Calculations on orthorhombic Re$_2$FeCu (space group No. 25) with DFT-PBE yield a length of lattice vector a of 2.669 Å, a cell length b of 4.282 Å, a lattice parameter c of 4.683 Å, a theoretical density of 15.26 g/cm³, a mean nearest-neighbour (NN) spacing of 2.628 Å and a minimum first-shell coordination distance d$_{min}$ of Cu of 2.638 Å.

Calculations on VSiCSn (space group P3m1) with SevenNet-l3i5 (machine-learned potential) yield a mean atomic volume of 16.8 Å3/atom.

With SevenNet-0 (machine-learned potential), we obtain for beta-quartz GeO$_2$ (space group No. 180) a mean atomic volume of 16.8 Å3/atom. In experiments on GeO2 (P42/mnm), the volume is 9.20 Å³/atom (diffraction).

With DFT-PBEsol, we obtain for tetragonal Co$_2$HfSi$_2$ (space group No. 139) (uniaxial strain ε = +2.4% along [001]) a minimum optical phonon frequency ω$_{min}$ at the Γ point (imaginary modes negative) of 138.3 cm^-1.

Calculations on monoclinic Sr$_6$Y$_2$V$_4$O$_{15}$ (space group No. 5) with PBE+U yield a mean atomic volume of 15.2 Å3/atom.

Calculations on rhombohedral Ga$_3$NO$_3$ (space group No. 166) (uniaxial strain ε = +1% along [11$\bar{2}$0]) with CHGNet 0.3.0 (machine-learned potential) yield a mean atomic volume of 10.7 Å3/atom.

With DFT-PBEsol, we obtain for orthorhombic FePdPtNi (space group No. 47) an E$_{form}$ of -0.12 eV/atom.

Calculations on monoclinic MgCd$_2$MnS$_4$ (space group No. 6) (applied [100]–[001] shear of +5.4%) with DFT-HSE06 yield a magnetic moment per atom of 0.62 Bohr magnetons per atom.

With DFT (LDA), we obtain for Nb2Pb4C3Ge3 (space group P3m1) a DOS within ~0.4 eV of E$_F$ of 0.446 states/eV per atom.

With PBE+D3(BJ), we obtain for trigonal MoReS$_2$Se$_2$ (space group No. 156) (external pressure of 4.5 GPa) a length of lattice vector a of 3.135 Å, a lattice parameter c of 11.94 Å, a theoretical density of 8.236 g/cm³, a mean nearest-neighbour (NN) spacing of 2.424 Å, a minimum first-shell coordination distance d$_{min}$ of Mo of 2.383 Å and a longest Mo–neighbour distance in the first coordination sphere of 2.505 Å.

Calculations on Y2Ga3AlN6 (space group Cm) with PET-OMAD-S (machine-learned potential) yield a minimum optical phonon frequency ω$_{min}$ at the Γ point (imaginary modes negative) of 65.67 cm^-1.

With DFT-PBE, we obtain for tetragonal PtCu$_2$ (space group No. 139) a DOS within ~0.2 eV of E$_F$ of 0.354 states/eV per atom and an avg. Fermi velocity v$_F$ of 8.171 10⁵ m/s.

Calculations on hexagonal VS$_2$ (space group No. 186) with rev-vdW-DF2 yield a mean atomic volume of 16.9 Å3/atom.

Calculations on rhombohedral AsScSe$_2$Te (space group No. 160) with optB88-vdW yield a harmonic average of the effective mass of holes over crystal directions of 0.160 m_e.

With DFT-PBEsol, we obtain for trigonal TiO$_2$ (space group No. 154) (uniaxial strain ε = -1.6% along [1$\bar{1}$00]) an average electron effective mass of 1.15 m_e. When unstrained TiO2 (anatase, I41/amd) is measured, the electron mass is 1 m_e (approximate).

With MACE-MPA-0 (machine-learned potential), we obtain for cubic VPt$_3$ (space group No. 221) an E$_{form}$ of -0.44 eV/atom. In the lab, VPt3 (I4/mmm) shows a formation enthalpy of -110 kJ/mol (direct synthesis calorimetry at 1473 K).

With DFT-PBE, we obtain for Au2PdPbO4 (space group I-4m2) a DOS within ~0.2 eV of E$_F$ of 0.356 states/eV per atom.

With DFT-PBE, we obtain for Sc3P2 (space group P4/m) (-1% biaxial strain in the (001) plane) a mean atomic volume of 19.0 Å3/atom.

With DFT-PBEsol, we obtain for CuCoNi2 (space group P-6m2) a theoretical density of 9.373 g/cm³, a mean nearest-neighbour (NN) spacing of 2.438 Å, a length of lattice vector a of 2.464 Å, a lattice parameter c of 8.081 Å and a mean bond length between the Cu site and its 12 nearest neighbours of 2.489 Å.

Calculations on trigonal ZrTaSnSe$_6$ (space group No. 156) (uniaxial strain ε = +0.5% along [11$\bar{2}$0]) with rev-vdW-DF2 yield a DOS within ~0.2 eV of E$_F$ of 0.309 states/eV per atom, a total energy per atom referenced to zero strain of 0.185 meV/atom and a σ (uniaxial, tension positive) of 0.507 GPa.

Calculations on monoclinic LaYSc$_2$O$_6$ (space group No. 8) with DFT-PBEsol (remark: doubtful) yield a harmonic average of the effective mass of holes over crystal directions of 1.826 m_e.

Calculations on a sheet of Al6Se5S with PBE0@PBE yield an ionization potential of 6.80 eV.

Calculations on PbFCl-type SrFBr (applied [001]–[110] shear of +3.6%) with DFT-PBEsol yield a calculated band gap of 4.97 eV.

With DFT-PBE, we obtain for monoclinic Na$_3$AuH$_4$O$_4$ (space group No. 8) (remark: doubtful: it includes the strain energy of another functional's geometry) an E$_{form}$ of -0.98 eV/atom.

Calculations on Li2HfWO6 (space group R3) with DFT-PBE (remark: doubtful) yield a harmonic average of the effective mass of holes over crystal directions of 2.204 m_e.

Calculations on tetragonal MnFeSi$_4$ (space group No. 97) with DFT-PBEsol yield an E$_{form}$ of -0.38 eV/atom.

Calculations on 4H diamond (C) (space group No. 194) with DFT-PBE yield a mean atomic volume of 5.7 Å3/atom. In the lab, C (Fd-3m) shows a volume of 5.67 Å³/atom (293 K, diffraction).

With r2SCANh, we obtain for orthorhombic W$_2$MoSi$_6$ (space group No. 21) (+1.6% (100) biaxial strain) a calculated band gap of 0.45 eV.

Calculations on Mg10GeBi (space group C2) (at 3 GPa) with MACE-MPA-0 (machine-learned potential) yield a mean atomic volume of 21.5 Å3/atom.

Calculations on a 2D sheet of BAs with PBE+D3(BJ) yield a conduction band minimum below the vacuum level of 4.25 eV.

With DFT-PBE, we obtain for ScVPSb (space group P63mc) (+2.25% shear strain between [0001] and [11-20]) a mean nearest-neighbour (NN) spacing of 2.505 Å, a minimum first-shell coordination distance d$_{min}$ of V of 2.371 Å and a longest V–neighbour distance in the first coordination sphere of 2.397 Å.

With PBE+U, we obtain for orthorhombic AgCoSn$_2$O$_6$ (space group No. 21) a length of lattice vector a of 6.188 Å, a cell length b of 10.49 Å and a lattice parameter c of 6.236 Å.